Within PBE, C2GeSi5 (Cm) is found to have an average distance from the C site to its 4 nearest neighbors of 1.933 angstrom. Within MACE-MPA-0 (machine-learned potential), Cu2InAlO4 (R-3m) is found to have an enthalpy of formation of -1.6 eV/atom. Within PBEsol, In2Ga3Sb5 (Imm2) (-1.2% uniaxial strain along [100]) is found to have an E_strained − E_unstrained of 1.009 meV/atom and a stress along the uniaxial loading direction (positive for tension) of -0.854 GPa. Within Stillinger-Weber (force field), Zn2SeTe (R3m) (-3% biaxial strain in the (0001) plane) is found to have a softest optical mode frequency at q = 0 (negative if unstable) of 75.44 cm-1. zircon-type LuVO4 was studied in r2SCAN, where its magnetic moment equals 0.0 Bohr magnetons per atom. TiHfSi2 (Pmmm) was studied in PBE, where its softest optical mode frequency at q = 0 (negative if unstable) equals 42.85 cm-1. beta-MgCl2 (P-3m1) (+1.5% biaxial strain in the (0001) plane) was studied in rVV10 (remark: without LO-TO splitting), where its highest Γ-point phonon frequency equals 319 cm-1. Ba2ZrHfO6 (P4/mmm) was studied in LDA, where its theoretical electronic band gap equals 3.1 eV. Cd4SnSeTe4 (P4mm) (on the lattice of Pb4SnSeTe4) was studied in rev-vdW-DF2 (remark: doubtful), where its density of states N(E) averaged over approximately EF ± 0.2 eV equals 0.475 states/eV per atom. Within PBEsol, TaNb2AsO10 (P-4) (on the lattice of TaNb2VO10) (remark: doubtful) is found to have an electron band mass of 0.55 m₀. WC (P63mc) was studied in r2SCAN, where its V/N equals 13 Å³/atom. In the lab, WC (P-6m2) shows a volume of 10.32 Å³/atom (diffraction). Within LDA (VWN), Al2Te3 (P-3m1) (+2.4% uniaxial strain along [11-20]) is found to have a theoretical electronic band gap of 0.0 eV. When unstrained Al2Te3 (phase not stated) is measured, the band gap is 2.5 eV. Within PET-OMAD-S+D3(BJ) (machine-learned potential), TaNb3P4 (P1) (Cm order) is found to have a V/N of 15 Å³/atom. Li3In (Fm-3m) (on the lattice of Li3Hg) was studied in PBEsol (remark: doubtful), where its nearest-neighbor distance averaged over all atoms equals 2.791 angstrom and its average distance from the In site to its 8 nearest neighbors equals 2.791 angstrom. BaAg2ZrTe4 (Cmm2) (+1% uniaxial strain along [100]) was studied in PBE, where its softest optical mode frequency at q = 0 (negative if unstable) equals 24.52 cm-1. Within PBEsol, MoAg (Cmmm) (-1.5% uniaxial strain along [100]) is found to have a lattice parameter along the a axis of 3.302 angstrom, a unit-cell parameter b of 4.094 angstrom, a c-axis length of 4.666 angstrom, a density ρ of 10.73 g/cc, a nearest-neighbor distance averaged over all atoms of 2.630 angstrom and a shortest bond length from Ag to its first coordination sphere of 2.630 angstrom.